Simulation summary

When rutile MgF₂ (biaxially strained by -1% in the (001) plane) is calculated with r2SCAN, the computed energy band gap is 8.18 eV. Measurements on unstrained MgF2 (P42/mnm) find a band gap of 12.2 eV.
When CdInAsTe [R3m] is calculated with PBEsol0, the computed energy band gap is 1.07 eV.
When TlPtBiO₆ [P312] (biaxially strained by -0.8% in the (10-10) plane) is calculated with r2SCAN, the computed energy band gap is 0.00 eV.
When Si₃C₄ [C2/m] is calculated with r2SCAN, the computed energy band gap is 1.04 eV.
When Y2ScIrAl3Sn2 [Amm2] is calculated with PBEsol, the computed energy band gap is 0.00 eV.
When B1 AlN (-0.75% uniaxial strain parallel to [001]) is calculated with r2SCANh, the computed energy band gap is 6.23 eV. In experiments on unstrained AlN (wurtzite, P63mc), the band gap is 6.2 eV (298 K).
When B₅P₂Bi₂Sb [R3m] (biaxially strained by -3.6% in the (11-20) plane) is calculated with HISS+SOC, the computed energy band gap is 0.21 eV.
When NbW₃S₇Se [P3m1] (+1.5% biaxial strain parallel to (0001), zero out-of-plane strain) is calculated with GFN1-xTB (tight binding), the computed energy band gap is 0.00 eV.
We ran r2SCAN+rVV10 on GeH₃BrClF [Pnma] and found that its computed energy band gap is 2.79 eV.
We ran DD-r2SCANH on CClN [Pmmn] and found that its computed energy band gap is 9.93 eV.
We ran HSE06 on Sn₂Te₅ [C2/m] and found that its computed energy band gap is 0.73 eV.
We ran HISS on LiIrPb₂O₆ [R3] (remark: doubtful) and found that its computed energy band gap is 0.42 eV.
We ran LAK on Sr₃Cd₂O₅ [Immm] and found that its computed energy band gap is 0.43 eV.
When SnAs4Se7 [P-3m1] (+2.4% uniaxial strain along [11-20], other dimensions held) is calculated with HSE06, the computed energy band gap is 0.37 eV.
We ran HSEsol on BaCaMg4As4 [Cmme] and found that its computed energy band gap is 0.97 eV.
We ran WC on BaLaTi2O5 [P4/mmm] and found that its computed energy band gap is 0.00 eV.
We ran HSE06 on Ag₂AuSb₄ [C2/m] (biaxially strained by -0.5% in the (001) plane) and found that its computed energy band gap is 0.00 eV.
When ordered Ga₀.₂Al₀.₈N [I4/m] (under uniaxial strain of -4.5% in the [100] direction, other dimensions fixed) is calculated with DD-r2SCANH, the computed energy band gap is 5.72 eV.
When KNaMnCl6 [C2] (spins parallel) is calculated with PBE0 (remark: doubtful: differences from other cells or methods may come from unequal k-meshes, smearings or other settings), the computed energy band gap is 3.17 eV.
When RuPt₃Al₄ [P4/mmm] is calculated with HSE12s, the computed energy band gap is 0.00 eV.
When Ru₅Al₆ [Immm] is calculated with r2SCAN+rVV10, the computed energy band gap is 0.00 eV.
We ran r2SCAN on Ca₂TiO₄ [P4₁22] (under uniaxial strain of +1.5% in the [001] direction, other dimensions fixed) and found that its computed energy band gap is 3.67 eV.
We ran GW (G0W0 from r2SCAN) on RuO₄ [C2/c] and found that its computed energy band gap is 5.60 eV.
We ran PBEsol+SOC on Cs2NaSmCl6 [Fm-3m] (at 4 GPa) (remark: doubtful: so small a gap may close between the k-points) and found that its computed energy band gap is 0.08 eV. Experimentally, Cs2NaSmCl6 (Fm-3m) has an optical gap of 4.71 eV (nanostructure, UV-vis absorption).